Calculated properties

compound	symmetry	case	experiment	functional	remark	formation energy [eV/atom]
Ca3Cr2O7	I4/mmm, no. 139	-	-	DFT (r2SCAN)	not the ground state	-2.75
C8O4Se2	Pca2_1, no. 29	-	-	r2SCAN+D3(BJ)	-	-0.05
Ge4SSe2Te	P4mm, no. 99	-	-	WC	doubtful: it includes the strain energy of another functional's geometry	-0.20
Ba2SH2	I4/mmm	-	-	PET-MAD-S 1.6 (machine-learned potential)	-	-1.31
MgZrHg	P4/nmm	-	-	DFT (LDA)	-	-0.26
TiBi	Pm-3m	-	-	LAK	doubtful: it includes the strain energy of another functional's geometry	0.32
Cr3Ni	Pm-3n, no. 223	-	-	DFT (r2SCAN)	-	0.31
HfRu6Sn	P4/mmm	-	-	DFT-PBEsol	-	0.05
Sn3GeSi8	Cm	-	-	PET-OMat-S (machine-learned potential)	-	0.21
In5GaP3Sb3	Pmm2, no. 25	-	-	DFT (r2SCAN)	-	-0.25
La3NiO	Pm-3m, no. 221	-	-	DFT (r2SCAN)	-	-1.11
SrPdGe3	I4mm, no. 107	-	-	PET-OMAD-S (machine-learned potential)	-	-0.62
CaCd	Fd-3m, no. 227	-	-	PET-MAD-S 1.6 (machine-learned potential)	-	-0.24
Ga4Al3InAs6Bi2	Cm, no. 8	-	-	DFT (r2SCAN)	-	-0.32
SbGaO2Se	P4mm, no. 99	-	-	MS2	-	-1.20
Hf3Se2Te4	P-3m1, no. 164	-	-	HSE06+D3(BJ)	-	-1.16
Sr3PbO4	Pm-3m, no. 221	-	-	hybrid DFT (HSE06)	-	-2.34
TiCr2MnO8	Cm, no. 8	-	-	DFT (r2SCAN)	-	-2.34
BaSrRhGe	R3m, no. 160	-	-	DFT (r2SCAN)	-	-0.57
ordered Sr1.5Ca1.5Zn	Pmmm, no. 47	-	-	PET-OMat-S (machine-learned potential)	-	-0.10
Li3PSe4	I-42m, no. 121	-	-	DFT (r2SCAN)	-	-0.91
Sn3S2Se4	P-3m1, no. 164	ordered, space group P-3m1, 17% unlike pairs	-	SCAN	doubtful: it includes the strain energy of another functional's geometry	-0.38
Na2AgBi3ZrS8	C2/m, no. 12	-	-	DFT-PBEsol	-	-0.80
Cd4AsSe2I	Aem2, no. 39	-	-	DFT (r2SCAN)	-	-0.58
SrScS2	Imma	P-1 order	-	AM05	doubtful: it includes the strain energy of another functional's geometry	-1.83
MnPt	Amm2	-	-	optPBE-vdW	not the ground state; doubtful: it includes the strain energy of another functional's geometry	-0.19
Pt6Mn5Al	C2/m, no. 12	-	-	DFT-PBEsol	not the ground state	-0.27
Pb2SnS3	I4/mmm	-	-	DFT (r2SCAN)	-	-0.59
CuSbS2	R3m, no. 160	-	CuSbS2 (Pnma): formation enthalpy = -127 kJ/mol (at 298 K, by electromotive force measurements)	DFT-PBEsol	-	-0.02
SrAg2GeS2Se2	P1, no. 1	ordered, space group P1, 56% unlike pairs	-	hybrid DFT (HSE06)	-	-0.81
Ba3SiO	Pm-3m, no. 221	-	-	DFT (LDA)	-	-1.32
C26H10N4S4	P-1, no. 2	-	-	r2SCAN+D3(BJ)	-	0.13